DFT results

Crystal & Space group & Functional & Result & lab value \\
\hline
PtAl₆Si₂ & P6̄2m & r2SCAN & EFG V_zz (Si) 1.44 ×10²¹ V/m²; EFG asymmetry parameter η at the Si site 0.00 & - \\
Na₃GaSe₃ & P2₁/c & r2SCAN+rVV10 shifted to the HSE06 gap & absorption threshold for vertical transitions at α = 1 μm⁻¹ 3.31 eV; calculated absorption onset energy minus bandgap 0.07 eV; absorption threshold for vertical transitions at α = 10 μm⁻¹ 3.78 eV; direct optical absorption coefficient α at λ = 589 nm 0.00 per μm; limiting efficiency of a 0.5-micrometre-thick solar cell based on the direct absorption spectrum 2.2 % & - \\
cubic SnO₂ & Pa3̄ & r2SCAN & pressure derivative of the band gap 49.4 meV/GPa; calculated slope of E_g versus the natural logarithm of volume -11.3 eV; calculated rate of change of the minimum vertical gap with the natural logarithm of volume -11.7 eV; bulk modulus (K) 230 GPa & bulk modulus = 252 GPa (powder, multi-anvil X-ray diffraction) \\
C₁₆H₁₃N₃O & Pc & r2SCAN+rVV10 & EFG V_zz (O) -12.6 ×10²¹ V/m²; EFG asymmetry parameter η at the O site 0.82; O quadrupolar coupling magnitude 7.83 MHz; highest-frequency O NQR line 2.13 MHz & - \\
Co₂Si₃P & P4̄m2 & r2SCAN & heat of formation -0.37 eV per atom & - \\
InPO₄ & I4₁/amd & HSE06 & calculated VBM–CBM gap 5.14 eV & InPO4 (orthorhombic, Cmcm): band gap = 4.5 eV \\
WMnRuAl & F4̄3m & r2SCAN & unscreened Drude plasma frequency ħω_p 2.29 eV; lowest plasmon excitation energy 22.91 eV; interband transition threshold 0.49 eV; solar absorptance of an opaque sample 43 %; daylight transmission at 10 nm thickness 8 %; mean imaginary dielectric constant ε₂ due to interband transitions at wavelengths of 800 to 2500 nm 5.5 & - \\
Ti₄Ni₃Pd₂ & C2/m & r2SCAN & shear modulus 51.7 GPa; Young's modulus of elasticity 141 GPa; Poisson's ratio ν 0.36; mass density 7.72 g/cm^3; bulk modulus (K) 169 GPa; universal anisotropy index (5G_V/G_R + K_V/K_R − 6) 1.5 & - \\
SrSnTeO6 & P-31c & r2SCAN & volume 14.6 Å³/atom & - \\
Pd4Sn3Ge & Pm & r2SCAN & average atomic basin volume of palladium from Bader analysis 18.7 Å3; average atomic basin volume of tin from Bader analysis 19.3 Å3; average atomic basin volume of germanium from Bader analysis 16.6 Å3 & - \\
MgNi₂Al₂ & P4/mbm & r2SCAN & ε_2^inter(3 eV) 13; ε_2^inter(5 eV) 9.1 & - \\
CaNiAl₃ & P2₁/m & r2SCAN & mean net atomic charge of Ca from Bader analysis 1.29 e; mean net atomic charge of Ni from Bader analysis -3.35 e; mean net atomic charge of Al from Bader analysis 0.69 e & - \\